DFT results

DFT-r2SCAN predicts that TaWRuC (space group P6̄m2, #187) has an average volume per atom of 13.3 Å³ per atom.

RPBE gives L12 Ag₃Au an average volume per atom of 18.3 Å³ per atom.

DFT-PBEsol gives Na (space group P63/mmc) an average volume per atom of 36.4 Å³ per atom. In the lab, Na (P63/mmc) shows a volume of 37.81 Å³/atom (5 K, diffraction).

DFT-PBE gives rock-salt hafnium carbide (space group Fm3̄m, #225) (at 12 GPa) an average volume per atom of 12.0 Å³ per atom.

DFT-PBEsol gives TiWRuAg (space group P4mm, #99) an average volume per atom of 15.6 Å³ per atom.

PET-OMAD-S+D3(BJ) (machine-learned potential) predicts that rock-salt sodium fluoride (+1% uniaxial strain parallel to [111]) has an average volume per atom of 12.1 Å³ per atom. Measurements on unstrained NaF (Fm-3m) find a volume of 12.49 Å³/atom (341 K, diffraction).

PET-OMAD-S (machine-learned potential) predicts that chalcopyrite copper indium diselenide has an average volume per atom of 24.1 Å³ per atom. Experimentally, CuInSe2 (I-42d) has a volume of 24.24 Å³/atom (diffraction).

DFT-PBEsol predicts that YP (yttrium phosphide) (space group Fm3̄m, #225) has an average volume per atom of 22.0 Å³ per atom. When YP (Fm-3m) is measured, the volume is 22.57 Å³/atom (diffraction).

MACE-MPA-0 (machine-learned potential) predicts that Al (aluminum) (space group Fm3̄m, #225) (at 15 GPa) has an average volume per atom of 14.5 Å³ per atom. Measurements on Al (Fm-3m) at ambient pressure find a volume of 16.60 Å³/atom (diffraction).

DFT-PBEsol predicts that Lu (space group P63/mmc) (+3% biaxial strain in the (0001) plane) has an average volume per atom of 28.8 Å³ per atom. In the lab, unstrained Lu (P63/mmc) shows a volume of 29.50 Å³/atom (diffraction).

DFT-PBE predicts that AgCuSn₂ (space group P3̄m1, #164) has an average volume per atom of 22.1 Å³ per atom.

DFT-PBE gives Co₂P (dicobalt phosphide) (space group Fm3̄m, #225) an average volume per atom of 11.5 Å³ per atom. In the lab, Co2P (Pnma) shows a volume of 10.92 Å³/atom (diffraction).